{"formula": "Rb4OBr2", "sg": "I4/mmm", "xc": "DFT (PBEsol)", "volume [Å3/atom]": 35.6, "experimental value": "volume = 36.52 Å³/atom (diffraction)"}
{"formula": "cubic VMnRuCo", "sg": "F-43m, cubic", "xc": "r2SCAN+rVV10", "volume [Å3/atom]": 12.6}
{"formula": "cubic tin dioxide", "sg": "Fd-3m, cubic", "xc": "MACE-MPA-0 (machine-learned potential)", "volume [Å3/atom]": 15.4, "experimental value": "SnO2 (P42/mnm): volume = 11.92 Å³/atom (diffraction)"}
{"formula": "orthorhombic ordered In0.5Al0.5S", "sg": "Ima2, orthorhombic", "xc": "HSE06 hybrid DFT", "volume [Å3/atom]": 24.1}
{"formula": "orthorhombic TaNbRu", "sg": "Fmm2, orthorhombic", "xc": "vdW-DF3-opt2", "volume [Å3/atom]": 16.4}
{"formula": "monoclinic ZrSnS2Se2", "sg": "C2/m, monoclinic", "xc": "rev-vdW-DF2", "remark": "doubtful: it relaxed to a cell whose proportions differ from the given one's by over 8%", "volume [Å3/atom]": 24.5}
{"formula": "Sc4AsPSb2", "sg": "P4/mmm", "xc": "r2SCAN+SOC", "volume [Å3/atom]": 22.6}
{"formula": "monoclinic Mg2Cd2Zn4Te3Se5", "sg": "Pm, monoclinic", "xc": "HSE06 hybrid DFT", "volume [Å3/atom]": 27.7}
{"formula": "K2HOBr", "sg": "P21/m", "xc": "HSE06 hybrid DFT", "volume [Å3/atom]": 23.6}
{"formula": "NbMoCo5Pt", "sg": "P1", "xc": "PET-OMat-S (machine-learned potential)", "volume [Å3/atom]": 12.5}
{"formula": "monoclinic Mn4Fe8CoNi", "sg": "C2, monoclinic", "xc": "DFT (PBEsol)", "remark": "doubtful: it relaxed to a cell whose proportions differ from the given one's by over 8%", "volume [Å3/atom]": 10.3}
{"formula": "ScMn2Ga4", "sg": "I4/mmm", "xc": "MACE-MPA-0 (machine-learned potential)", "volume [Å3/atom]": 15.4}
{"formula": "rhombohedral CaLa2RhO6", "sg": "R-3, rhombohedral", "xc": "r2SCAN meta-GGA", "volume [Å3/atom]": 13.6}
{"formula": "W4Ta7Mo5", "sg": "P-43m", "xc": "EAM (force field)", "volume [Å3/atom]": 16.6}
{"formula": "tetragonal Sr2Au4SnGe3", "sg": "P-4m2, tetragonal", "xc": "r2SCAN meta-GGA", "volume [Å3/atom]": 22.4}
{"formula": "monoclinic La2Ru2Ir2AsP3", "sg": "C2, monoclinic", "xc": "r2SCAN+SOC", "volume [Å3/atom]": 18.4}
{"formula": "Zn3V2O8", "sg": "R-3m", "xc": "r2SCAN meta-GGA", "volume [Å3/atom]": 11.0}
{"formula": "alpha-Ta2C", "sg": "P-3m1", "xc": "HSE06 hybrid DFT", "volume [Å3/atom]": 13.7, "experimental value": "volume = 13.77 Å³/atom (293 K, diffraction)"}
{"formula": "orthorhombic ordered Rb2In0.5Ga2.5", "sg": "Imm2, orthorhombic", "xc": "DFT (PBEsol)", "volume [Å3/atom]": 30.5}
{"formula": "orthorhombic copper zinc germanium sulfide", "sg": "Fmm2, orthorhombic", "xc": "MACE-MPA-0 (machine-learned potential)", "volume [Å3/atom]": 19.1}
{"formula": "orthorhombic Ba2AgO4", "sg": "Fmmm, orthorhombic", "xc": "MACE-MPA-0 (machine-learned potential)", "volume [Å3/atom]": 17.0}
{"formula": "tetragonal Mo4CP", "sg": "I422, tetragonal", "xc": "PET-OMat-S (machine-learned potential)", "volume [Å3/atom]": 13.1}
{"formula": "tetragonal ordered Sr0.8Ca0.2O", "sg": "I4/m, tetragonal", "xc": "HSE06 hybrid DFT", "volume [Å3/atom]": 16.5}
{"formula": "rhombohedral GdNi3PdIn", "sg": "R3m, rhombohedral", "xc": "r2SCAN meta-GGA", "volume [Å3/atom]": 15.4}